Simulation summary

Within DFT (r2SCAN), Rh₅Ti₄Sc in #123 is found to have an interband ε2 at 0.5 eV of 67, an interband ε2 at 0.75 eV of 31, an interband ε2 at 1 eV of 26, an interband ε2 at 1.25 eV of 24, an interband ε2 at 1.5 eV of 21 and an interband ε2 at 2 eV of 15.

Within DFT (r2SCAN), ScPd2Si2 in I4/mmm is found to have an absorption cross section per unit volume of a small sphere in water from 400 to 700 nm of 22 μm²/μm³ and an absorption cross section per unit volume of a small sphere in water from 700 to 1350 nm of 5.5 μm²/μm³.

Y3InSe6 in Cmc21 was studied in r²SCAN+rVV10, where its mean net atomic charge of Y from Bader analysis equals 1.97 e, its mean net atomic charge of In from Bader analysis equals 1.13 e and its mean net atomic charge of Se from Bader analysis equals -1.17 e.

Within r²SCAN+rVV10, In₂BaSb in #99 is found to have an absorption cross section per unit volume of a small sphere in water from 400 to 700 nm of 9.2 μm²/μm³ and an absorption cross section per unit volume of a small sphere in water from 700 to 1350 nm of 3.0 μm²/μm³.

Ga₄YLi in #187 was studied in DFT (r2SCAN) (remark: metallic, and in good metals electrons carry most of the heat), where its ratio of bulk to shear moduli (K/G) equals 1.24, its P-wave velocity VP equals 5.02 km/s, its vt equals 3.13 km/s, its vm equals 3.45 km/s, its TD equals 389 K and its κL,min equals 0.90 W/(m·K).

Within DFT (r2SCAN), TaTiB₃ in #63 (remark: metallic, and in good metals electrons carry most of the heat) is found to have a ratio of bulk to shear moduli (K/G) of 1.14, a P-wave velocity VP of 8.20 km/s, a vt of 5.21 km/s, a vm of 5.73 km/s, a TD of 802 K and a κL,min of 2.3 W/(m·K).

BaSr2UO6 in Pc was studied in hybrid DFT (HSE06), where its calculated E_gap equals 4.17 eV.

Within DFT (r2SCAN), Au2Zn7 in P-3m1 is found to have a Fermi-level DOS projected onto Au 5d orbitals (per eV per Au atom) of 0.041 and a Fermi-level DOS projected onto Zn 3d orbitals (per eV per Zn atom) of 0.005.

MgAg2Zn2 in C2/m was studied in DFT (r2SCAN), where its atomic volume equals 16.2 Å3/atom.

Co₃La₂SrO₉ in #2 was studied in r²SCAN+U, where its closest Co–O contact distance equals 1.91 angstrom, its closest La–O contact distance equals 2.58 angstrom and its closest Sr–O contact distance equals 2.71 angstrom.

Within r²SCAN+rVV10, BaK₄Br₆ in #63 is found to have a density of states effective mass for electrons of 0.63 m_0, an effective density of states at the conduction band edge at 300 K of 1.3e+19 per cm³, a spacing of the two lowest CBs of 0.00 eV, an effective mass of holes of 2.7 m_0, a density of states effective mass of holes of 3.2 m_0 and a hole effective density of states (Nv) at 300 K of 1.5e+20 per cm³.

Within r²SCAN+U, CrF₃ in #127 is found to have a compression modulus of 77 GPa. Measurements on CrF3 (R-3c) find a bulk modulus of 29.2 GPa (high-pressure neutron powder diffraction).